Calculated properties

crystal, symmetry, case, method, remark, average volume per atom [Å³ per atom], experiment
WSe2, P-6m2, "(0001) biaxial strain, ε = -3%", rev-vdW-DF2, -, 20, unstrained WSe2 (P63/mmc): volume = 20.15 Å³/atom (diffraction)
LiGeBiSe3, P3m1, "P3m1 site ordering, fraction of unlike pairs = 33%", DFT-PBEsol, -, 23, -
CsTlRuH6, F-43m, -, DFT-PBEsol, -, 13, -
Zr4Ti4Ag3Au, I4mm, -, DFT-r2SCAN, -, 19, -
HfBi2, Pnma, -, DFT-r2SCAN, -, 27, -
Ba2HfOS3, Immm, -, DFT-r2SCAN, -, 24, -
Cr5Ir, P4/mmm, -2% biaxial strain in the (100) plane, PET-OMat-S (machine-learned potential), -, 12, -
Mg3NbAu4, P4/mmm, +1% biaxial strain in the (001) plane, DFT-r2SCAN, -, 17, -
Hf3VCo4, P4/mmm, -1% biaxial strain in the (001) plane, DFT-r2SCAN, doubtful, 15, -
Co4FePtNi12, P-1, -, DFT-r2SCAN, -, 11, -
SrMg2Cd2, I4/mmm, -, HISS, -, 28, -
InGa5P2As4, Pm, "(001) biaxial strain, ε = -1.2%", PET-OMAD-S (machine-learned potential), -, 22, -
Mg4CuGa, I422, under 8 GPa pressure, DFT-PBEsol, -, 17, -
Rb3NaAu2Sb2, Pm, -, DFT-r2SCAN, -, 35, -
Pd5Mg, P-62m, -, HSEsol, -, 15, -
Mg3BN3, P4/mmm, -, WC, -, 11, Mg3BN3 (P63/mmc): volume = 12.46 Å³/atom (diffraction)
InAl4PAs4, Imm2, -, MACE-MPA-0 (machine-learned potential), -, 24, -
MoC, P63/mmc, -, BEEF-vdW, -, 11, -
Au2CoSn, P4/mmm, -, TM, doubtful: it relaxed to a cell whose proportions differ from the given one's by over 8%, 17, -
Fe10Si, C2/m, FM ordering, DFT-PBEsol, -, 11, -
GeTi2C2Sn, I-4m2, -, DFT-PBEsol, -, 17, -
MnAgCu2, R-3m, under 10 GPa pressure, DFT-PBEsol, -, 13, -
Ag2TiTe3, Cmc21, -, DFT-PBEsol, -, 30, -
Sc4O3, I4/mmm, -, DFT-r2SCAN, -, 13, -
ordered Cd0.4Mg0.6Te, I-4m2, -, DFT-PBEsol, -, 34, -
C15 ErAl2, -, -, DFT-PBEsol, -, 20, -
Ba3Nb2TiO9, P-3m1, -, PET-OMAD-S (machine-learned potential), -, 13, -
Zr2RuGe2, P4/mbm, "ε_[110] = +0.5%, uniaxial", r2SCAN+SOC, -, 18, -
orthorhombic Sr2Si, -, -, MACE-MPA-0 (machine-learned potential), -, 32, volume = 33.35 Å³/atom (diffraction)
Fe6CoPt2Ni, P4mm, under 7.5 GPa pressure, DFT-r2SCAN, -, 12, -
Cs2TeAt6, I4/mmm, -, DFT-PBEsol, -, 46, -
MnNi5Ga2, I4/mmm, -, MACE-MPA-0 (machine-learned potential), not the ground state, 12, -